Calculated properties

formula; space group; system; functional; remark; result; lab value
ordered Cd0.25Hg0.5Zn0.25Te; #115; neutral Te interstitial (Te_i), 32-atom simulation cell; r²SCAN; -; "calculated max. energy gap near E_F 0.462 eV; calculated energy gap between occupied and unoccupied states 0.462 eV"; -
ordered Ga0.4Al0.6P0.8Sb0.2; #44; -; DD-r2SCANH+SOC; -; "calculated max. energy gap near E_F 1.468 eV; calculated energy gap between occupied and unoccupied states 1.468 eV"; -
Al6As5Sb; Pmm2; -; LDA; -; "calculated max. energy gap near E_F 0.929 eV; calculated energy gap between occupied and unoccupied states 0.929 eV"; -
bismuth gallium oxide (BiGaO3); #148; S substitutional on O (S_O), 1 of 24 replaced; DD-RSH-CAM; -; "calculated max. energy gap near E_F 4.764 eV; calculated energy gap between occupied and unoccupied states 4.764 eV"; -
8H-SiC; #186; Br substitutional on C (Br_C) (site 3 of 4), 3.12% Br substitution; GGA-PBEsol; -; "calculated max. energy gap near E_F 0.973 eV; calculated energy gap between occupied and unoccupied states 0.000 eV"; undoped SiC (8H, P63mc): band gap 2.86 eV (indirect, exciton gap)
WAlO4; C2/m; Mg substituting for W, 16.7% Mg; HSE06; -; "calculated max. energy gap near E_F 2.318 eV; calculated energy gap between occupied and unoccupied states 2.318 eV"; -
gamma-Ni2SiO4; -; Rh substitutional on Ni (Rh_Ni), 1 of 16 replaced; HSE06; doubtful; "calculated max. energy gap near E_F 1.626 eV; calculated energy gap between occupied and unoccupied states 1.281 eV; cell spin magnetic moment 29 μ_B; largest single-site spin moment (m_max) 1.719 μ_B"; -
ordered Hf0.75Ti0.25S1.75Se0.25; #8; neutral S monovacancy (V_S) (site 6 of 7), 36-atom simulation cell; HSE06+D3(BJ); doubtful; calculated max. energy gap near E_F 1.116 eV; -
cesium silver oxide (CsAgO); #139; neutral O interstitial (O_i), 36-atom simulation cell; HSE06; doubtful; calculated max. energy gap near E_F 1.495 eV; -
WMoS4; P-6m2; neutral S-on-W antisite, 24-atom cell; HISS+SOC; doubtful; "calculated max. energy gap near E_F 0.514 eV; calculated energy gap between occupied and unoccupied states 0.514 eV"; undoped WMoS4 (alloy, P63/mmc): band gap 1.4 eV (photoluminescence at ambient conditions)
lithium lanthanum iron oxide (LiLa2FeO6); #148; In substitutional on Li (In_Li), 1 of 4 replaced; GGA-PBEsol; not the ground state; "calculated max. energy gap near E_F 0.878 eV; calculated energy gap between occupied and unoccupied states 0.000 eV"; -
lithium thallium bismuth chloride (Li2TlBiCl6); #148; neutral Cl monovacancy (V_Cl), 30-atom simulation cell; HSE06; -; "calculated max. energy gap near E_F 1.777 eV; calculated energy gap between occupied and unoccupied states 1.699 eV; cell spin magnetic moment 1 μ_B; largest single-site spin moment (m_max) 0.381 μ_B"; -